Computed values

With DFT-r2SCAN, we obtain for wurtzite magnesium monosulfide (No. 186) a formation enthalpy of -1.67 eV atom⁻¹. In experiments on MgS (Fm-3m), the formation enthalpy is -346 kJ/mol (298.15 K).

With MACE-MPA-0 (machine-learned potential), we obtain for Al4 Co2 Fe1 (No. 139) (remark: without LO-TO splitting) a highest-frequency Γ mode without LO–TO splitting of 385 cm-1.

Calculations on Mn2Nb5 (I4/mmm) with DFT-PBEsol yield a volume per atom of 15.5 Å3/atom.

Calculations on MgPb2SnTe4 (P2/m) with MACE-MPA-0 (machine-learned potential) (remark: without LO-TO splitting) yield a highest-frequency Γ mode without LO–TO splitting of 159 cm-1.

With r2SCAN+rVV10, we obtain for MnCu5As (P4/mmm) a DOS within ~0.2 eV of E_F of 0.433 states/eV per atom, a spin polarization near E_F of -15.63 % and a highest spin moment of any atom of 4.068 Bohr magnetons.

With DFT-r2SCAN, we obtain for Rb1 Sc2 Te4 Tl1 (No. 187) a theoretical E_gap of 0.95 eV.

Calculations on WO3 (Pm-3m) with DFT-HSE06 yield a volume per atom of 13.6 Å3/atom. Experiment gives WO3 (P21/c) a volume of 13.24 Å³/atom (diffraction).

Calculations on Ca2Ge3O8 (C2/m) with TM (remark: doubtful) yield a reciprocal of the direction-averaged inverse hole effective mass of 2.458 mₑ.